Calculated properties

We ran r2SCAN on wurtzite AlN with Zn on 12.5% of the cation sites and Ge on 12.5% of the cation sites (stress-free, one quasi-random Al36Zn6Ge6N48 cell, single domain) (remark: not checked against measurements) and found that its C11 is 377 GPa, its C12 is 132 GPa, its C13 is 100 GPa, its C33 is 375 GPa and its C44 is 108 GPa.
We ran ωB97X-D3(BJ) on gaseous HfClI3 and found that its electric dipole moment is 0.43 D.
We ran rev-vdW-DF2 on cyclo[C(CH)CHCHCHCH]* + O* → cyclo[C(C)CHCHCHCH]* + OH* on Ir(111) (remark: this method missed its lab check) and found that its ETS − EIS, with the reactants adsorbed separately as the initial state is 1.34 eV.
When polar o-HfO2 co-doped on the cation sublattice with Sc (12.5%) and Nb (12.5%) (cell and ions relaxed to zero stress, single Hf24Sc4Nb4O64 SQS cell) is calculated with r2SCAN (remark: not checked against measurements), the a-axis length is 5.236 Å, the b-axis lattice parameter is 5.005 Å and the cell length c is 5.043 Å.
We ran r2SCAN+rVV10 on antipolar orthorhombic HfO2 (Pbca) with 12.5 cat.% La, 6.25 cat.% Ce and charge-compensating oxygen vacancies (3.12% of O sites) (cell and ions relaxed to zero stress, single Hf26La4Ce2O62 SQS cell) and found that its mean net Bader charge of La is 2.15 e, its mean net Bader charge of Hf is 2.72 e, its mean net Bader charge of Ce is 2.40 e and its mean net Bader charge of O is -1.36 e.
When the reaction Zn(C2H5)(acac)* → Zn(acac)* + C2H5* on Cu(111) (acac: acetylacetonate) is calculated with harmonic transition-state theory on RPBE//rev-vdW-DF2 (remark: the reactant is unbound in this method, so this means little), the base-10 logarithm of the forward reaction rate constant in s⁻¹ at 200 °C is 13.0, the base-10 logarithm of the forward reaction rate constant in s⁻¹ at 300 °C is 13.0 and the base-10 logarithm of the forward reaction rate constant in s⁻¹ at 400 °C is 13.0.
When an O atom (of a hydroxyl; neighbours Zn at 1.94 Å (which has 4 O), Zn at 1.97 Å (4 O), Zn at 2.09 Å (4 O); H at 1.015 Å; 1.02 Å from the defect) at interstitial H (charge +1; as a hydroxyl; nearest metals Zn at 2.4 Å, Zn at 2.5 Å, Zn at 2.5 Å, Zn at 2.5 Å and In at 2.6 Å) in amorphous InZnO_x (In/Zn = 1/3) is calculated with HSE06 ΔSCF on r2SCAN geometries (remark: a learned potential made the glass; without the cell's charged background, about 0.2 eV higher per unit of positive charge), the ΔEB(O 1s) with respect to the pristine-film O average is 1.65 eV.
When Rh2Si(101) surface (Pnma) (outer planes as cut: Si/Si/Rh/Rh at depths of 0.0/1.0/1.3/1.5 Å, axes: 5.5 × 3.9 × 7.4 Å) is calculated with RPBE//rev-vdW-DF2 (remark: not checked against measurements), the surface energy per unit area (at mid-range chemical potentials) is 1.91 J m-2.
We ran HSE06 on Zn at the Sc position (Zn_Sc) in Al7ScN8 (Cm) (chemically ordered alloy, elemental reservoirs (Δμi = 0 for all species)) (remark: a hybrid suits this metal reservoir poorly; not checked against measurements) and found that its defect formation enthalpy with the Fermi energy at midgap is 3.37 eV, its most stable charge state with the Fermi level at midgap is -1 e, its formation energy E_f of the defect with charge 0 for a Fermi level at the top of the valence band is 4.95 eV and its formation energy E_f of the defect with charge -1 for a Fermi level at the top of the valence band is 6.05 eV.
When interstitial F (F_i) in ZnGaInO4 (P2/m) (ordered cation arrangement, most stable geometry at each charge q) is calculated with r2SCAN (remark: the same atoms are lower as another defect; not checked against measurements), the defect relaxation volume in charge state +1 at EF = E_VBM is 10.2 Å³ and the relaxation volume for q = +1, EF at the CBM is 13.4 Å³.
When the abstraction reaction RhCl3 + H → RhCl2 + HCl in the gas phase is calculated with PW6B95-D3(BJ)//ωB97X-D3(BJ) (remark: the same calculation in ωB97M-V missed its lab check on activation energies; a ground state's spin is unsure), the H(TS) − H(separated reactants) at 298 K on the doublet (S = 1/2) surface is -202.6 kJ mol⁻¹.
We ran rev-vdW-DF2//r2SCAN+rVV10 on the reaction Zn* + 2 F* + 2 C2H6(g) → Zn vacancy + Zn(C2H5)2(g) + 2 HF(g) at a top Zn atom (originally bonded to 5 F) on ZnF2 surface with (110) orientation (A = 1.65 nm² per surface cell) (remark: r2SCAN+rVV10 missed its lab check on which materials etch) and found that its overall reaction energy per atom removed is 4.99 eV.
We ran scalar-relativistic r2SCAN on the cobalt–platinum neutral-atom pair in isolation (lowest electronic state found, unrestricted calculation) and found that its excess of α over β electrons at an interatomic distance of 1.5 Å is 3, its excess of α over β electrons at an interatomic distance of 1.6 Å is 3, its excess of α over β electrons at an interatomic distance of 1.8 Å is 3 and its excess of α over β electrons at an interatomic distance of 2 Å is 3.
We ran PW6B95-D3(BJ)//ωB97X-D3(BJ) on the reactant complex of the gas-phase reaction MoO2Br2 + Si(NH2)(OSiH3)3 → MoO2(NHSi(OSiH3)3)Br + HBr (singlet; second reactant: a molecular model of an amino group on oxide; surface modeled: silicon oxynitride) (remark: not checked against measurements) and found that its H − H(separated reactants) at 298 K is -88.8 kJ mol⁻¹.
When gas-phase negative ion formation via e⁻ + MoHF5 → MoHF4⁻ + F is calculated with r2SCAN-D4//ωB97X-D3(BJ) (remark: not checked against measurements), the thermochemical onset at 0 K is 0.93 eV.
We ran r2SCAN ΔSCF on r2SCAN+rVV10 geometries on a C atom (in C2H5Zn; bonded to 3 H and C) of reacted ZnEt2 (split into C2H5Zn (on N and Si) and C2H5 (on Si)) on β-Si3N4 (0001) surface without adsorbates (0.67 nm⁻² coverage) (remark: its lab check passed, but had no case like this; the surface is metastable, as it has a lower form; other products may be lower) and found that its C 1s core-electron binding energy (CEBE) from the adsorbate-free substrate's vacuum level on a scale anchored to one measured line is 290.28 eV.
When the reaction Si-N + H2O → Si-OH + H-N of one molecule with one Si-N bond in amorphous Hf2Si2O5N2 (at one 1.69 Å bond picked as typical, with the attacked Si bonded to 3 O and 1 N, and the leaving N to 2 Si and 1 Hf at angles of 121° and 139° to the bond) is calculated with r2SCAN on r2SCAN+rVV10 geometries (remark: the same calculation in r2SCAN+rVV10 missed its lab check on reaction energies; a learned potential made the glass; other bonds change too; the search is unsure in glasses with a metal; the attacked bond doesn't fully break), the product-state energy with the free molecule plus empty glass as the zero of energy (negative = more stable) is 0.55 eV.
When oxygen vacancy (V_O) in amorphous indium gallium zinc oxide with In:Ga:Zn = 5:1:6 (EF at CBM, ½O2 as reference state, 162-atom structure no. 5) is calculated with DD-PBE0 (remark: a learned potential made the glass; not checked against measurements), the lowest defect formation energy over all sites, charge state +2 is 2.68 eV and the lowest defect formation energy over all sites, charge state 0 is 2.72 eV.
When SiMe3Cl adsorbed on hydroxylated β-Ga2O3(010), with 5.8 terminal OH and 5.8 bridging OH per nm² (intact molecule, surface coverage 0.73 nm^-2) is calculated with ωB97M-V//r2SCAN+rVV10 (remark: not checked against measurements; at best metastable, as a reacted form is lower in r2SCAN+rVV10), the adsorption energy E_ads (negative = exothermic) is -0.71 eV.
When InAu2Zr2 (P4/mbm) (r²SCAN geometry) is calculated with PBEsol, the ρ₀λ product along a (constant mean free path approximation) is 27.4 ×10⁻¹⁶ Ω m², the ρλ along the c axis at constant λ is 12.4 ×10⁻¹⁶ Ω m² and the ρ0λ from the directionally averaged conductivity in the constant-mean-free-path approximation is 19.5 ×10⁻¹⁶ Ω m².
We ran r2SCAN on HSE06 geometries on Mn on Ga's site in wurtzite GaN (P63mc) (charge -1, spin 5/2, about C3v symmetry, nucleus: Ga with 4 N at 1.95 Å, 5.18 Å from the atom with the most spin) and found that its ⁶⁹Ga quadrupole coupling constant is -1.34 MHz and its Voronoi spin population of the atom is 0.002 electrons.
When an O atom (bonded to 2 In and 2 Zn; 3.03 Å from the defect) at an O vacancy (charge +2; the missing O was bonded to 1 In, 1 Ga and 2 Zn; nearest metals Zn at 1.8 Å, In at 2.3 Å, Zn at 2.5 Å, Zn at 3.0 Å and Ga at 3.1 Å) in amorphous In-Ga-Zn-O (In:Ga:Zn = 1:1:2) is calculated with r2SCAN (remark: not checked against measurements; a learned potential made the glass; includes a lasting rearrangement of the glass; without the cell's charged background, about 0.2 eV higher per unit of positive charge; with the core hole its sign may differ), the O 1s XPS binding energy shift (initial-state approximation) referenced to the mean of all O sites in the defect-free film is -0.23 eV and the initial-state O 1s core-level binding energy shift relative to the same atom in the defect-free structure is 0.08 eV.
When Zr-doped SrTiO3 perovskite (1 Zr replacing Ti per 4 f.u.) (fully strained (001) epi film on LaNiO3, SG P4, pc axes a ≤ b) is calculated with r2SCAN+rVV10 (remark: not checked against measurements; for one orientation of the dopants; omits the quantum motion that keeps real SrTiO3 non-polar; includes local shifts around the defects), the average a-axis polar displacement of titanium atoms is 0.000 Å, the polar displacement parallel to b averaged over titanium sites is 0.000 Å and the avg. Ti polar shift ∥ c is 0.136 Å.
When interstitial O diffusion in AlRh (Pm-3m) is calculated with r2SCAN + harmonic transition-state theory (remark: not checked against measurements; most of the impurity would be trapped at vacancies, so a measured diffusivity would be lower), the log10 diffusivity (m²/s, T = 100 °C) is -11.4, the log10 diffusivity (m²/s, T = 400 °C) is -9.3, the log10 diffusivity (m²/s, T = 800 °C) is -8.3, the activation energy for diffusion from the Arrhenius slope at 400 °C is 0.36 eV and the log10 D0 (D0 in m²/s, T = 400 °C) is -6.6.
We ran ωB97M-V//ωB97X-D3(BJ) on loss of neutral OH from SnCl(OH)⁻ to form SnCl⁻ in the gas phase (remark: not checked against measurements) and found that its E_diss at 0 K is 3.73 eV.
We ran r2SCAN on an O atom (bonded to 2 Ga and 1 Zn at 1.79 to 2.17 Å) in amorphous Ga-Zn oxide (Ga:Zn = 2:1) (defect-free, quenched sample 2) (remark: such values missed their lab check; a learned potential made the glass) and found that its ¹⁷O C_Q is 4.27 MHz and its EFG asymmetry parameter η is 0.75.
We ran r2SCAN-D4//ωB97X-D3(BJ) on the removal of one fluorine atom from an isolated SiF2(OH)2 molecule to leave SiF(OH)2 (remark: not checked against measurements) and found that its bond dissociation energy (BDE) at 0 K is 6.86 eV.
We ran LAK + Boltzmann transport with a constant relaxation time on Hg2Cs (Imma) (crystal structure from r²SCAN, cell edges a, b, c in order of increasing length) (remark: the same calculation in r2SCAN missed its lab check on Hall coefficients for a constant mean free path; a component's sign depends on the scattering that is assumed) and found that its low-field Hall coefficient R0 for H ∥ a at T = 295 K is -7.29 ×10⁻¹⁰ m³/C, its ordinary Hall coefficient for B ∥ b and ωcτ ≪ 1 at 295 K (RH < 0 for electrons) is -7.84 ×10⁻¹⁰ m³/C, its low-field ordinary Hall coeff. (295 K, B ∥ c, n-type negative) is -3.14 ×10⁻¹⁰ m³/C and its direction-averaged ordinary low-field Hall coefficient RH at 295 K (negative for electrons) is -6.09 ×10⁻¹⁰ m³/C.
We ran LDA on Si-doped m-ZrO2 (P21/c), 6.25 cat% Si (cell and ions relaxed to zero stress, single Zr30Si2O64 SQS cell) (remark: not checked against measurements) and found that its average high-frequency dielectric constant ε∞ is 5.16.
When B trapped at a vacancy of N in TiN (Fm-3m) (B next to 6 Ti) is calculated with r2SCAN, the shortest B-Ti interatomic distance is 2.13 Å and the off-centre distance of boron from the closest ideal nitrogen site (vacated) is 0.00 Å.
In the lab, HfGeTe (P4/nmm) shows a = 3.87, c = 8.5 Å (diffraction). When HfGeTe (P4/nmm) is calculated with r2SCAN, the unit cell dimension a is 3.731 Å and the cell length c is 10.248 Å.
We ran rev-vdW-DF2//r2SCAN+rVV10 on the reaction HF(g) → F(surface) + 1/2 H2(g) on clean p(2×2)-reconstructed Ge(100) surface with asymmetric (buckled) dimers after uptake of 15.6 F atoms/nm² (A = 1.28 nm² per surface cell) (remark: r2SCAN+rVV10 missed its lab check on metals; a rebuilt layer, which a real surface needn't reach) and found that its mean energy of reaction for building up this coverage from zero is -0.56 eV.